First-principles data

DFT-PBEsol gives Pb5SeTe4 in R3m, rhombohedral (remark: without LO-TO splitting) a highest optical phonon frequency at Γ of 149 1/cm.
HSE06+D3(BJ) gives BiSbSe2Te in Cm, monoclinic a calculated bandgap energy of 0.39 eV. Experimentally, BiSbSe2Te (alloy, R-3m) has a band gap of 0.26 eV (5 K, onset of infrared transmittance).
DFT (r2SCAN) predicts that Pb3SSeTe2Zn in Pm, monoclinic (uniaxial strain ∥ [001]: +2.4%) has a volume per atom of 31.7 Å³ per atom.
DFT (r2SCAN) gives C3Ti2V in Immm, orthorhombic a cell length a of 3.011 Å, a cell length b of 4.263 Å, a c lattice constant of 9.049 Å, a crystallographic density D_x of 5.223 g cm⁻³ and an average nearest-neighbor distance of 2.119 Å.
PET-OMAD-S (machine-learned potential) gives Al3AsP2 in Imm2, orthorhombic a bulk modulus of 78 GPa.
DFT-PBEsol gives C6NbTa3V2 in P4mm, tetragonal an elastic stiffness coefficient c33 of 700.0 GPa, an elastic stiffness coefficient c44 of 174.8 GPa, a ν (Hill average) of 0.230, a longitudinal sound velocity v_l (polycrystalline) of 7.526 km/s, a transverse elastic wave velocity in the polycrystal of 4.458 km/s and an elastic Debye temperature θ_D of 674.9 K.
PET-MAD-S 1.6 (machine-learned potential) predicts that AuLa in Cmcm, orthorhombic has a volume per atom of 27.6 Å³ per atom.
hybrid DFT (HSE06) gives InIrRhTi in I-4m2, tetragonal (-0.5% isotropic strain within the (001) plane) (remark: without LO-TO splitting) a highest optical phonon frequency at Γ of 252 1/cm.